DFT results

| formula | symmetry | system | theory | remark | result | experimental value |
|---|---|---|---|---|---|---|
| AuGaSeTe | R3m | +1% biaxial strain in the (0001) plane | PBEsol | doubtful | largest Te–ligand distance in the first coordination shell 2.897 angstrom | - |
| SiGe | P3m1 | -1% uniaxial strain along [1-100] | PBE | without LO-TO splitting | ω_max(Γ) 463 cm^-1 | Si0.5Ge0.5 (diamond-type random alloy, Fd-3m): highest zone-centre phonon = 490 cm⁻¹ (film, 300 K, Raman scattering) |
| ScInMg₂Al₂O₈ | Pm | at 3 GPa | PBE | - | unit-cell parameter a 5.676 angstrom; lattice constant b 3.269 angstrom; c 8.587 angstrom; ρ_calc 4.175 g cm⁻³; mean nearest-neighbour (NN) spacing 1.941 angstrom; average distance from the Mg site to its 4 nearest neighbors 1.966 angstrom | - |
| InGaP₂ | P3m1 | +5.4% shear strain between [1-100] and [11-20] | PBEsol | - | E(ε) − E(0) 8.078 meV/atom; shearing stress 2.111 GPa | - |